When MoPb2 [I4/mcm] is calculated with PET-OMat-S (machine-learned potential), the volume is 23.3 A^3/atom.
When Al2In5P7 [R3m] is calculated with PET-OMat-S (machine-learned potential), the C44 is 30.75 GPa, the Poisson's ratio νH in the Hill approximation is 0.272, the calculated Vickers hardness (empirical relation) is 5.227 GPa, the polycrystalline longitudinal sound velocity is 5.222 km/s, the aggregate shear-wave velocity VS is 2.923 km/s and the ΘD (elastic) is 332.4 K.
We ran B1WC on AgCNS [R3m] and found that its computed VBM–CBM gap is 3.41 eV. As measured, AgCNS (C2/c) has a band gap of 3.4 eV (powder, nanostructure, diffuse reflectance).
When Rb2NaLiTe2 [P-4m2] is calculated with DFT (LDA) (remark: doubtful: it includes the strain energy of another functional's geometry), the formation energy is -1.05 eV per atom.
We ran DFT (r2SCAN) on Al2AsBi [C222] and found that its volume is 27.1 A^3/atom.
We ran DFT-PBEsol on YGaTe2 [Amm2] and found that its computed lowest direct band-gap energy E_dir is 0.241 eV.
When Mg5STe4 [Imm2] is calculated with DFT (r2SCAN), the formation energy is -1.16 eV per atom.
When Mn3Nb2Sc [P4/mmm] is calculated with DFT (r2SCAN) (remark: doubtful: the run may have ended in a false, metastable or unconverged electronic or spin state), the volume is 15.2 A^3/atom.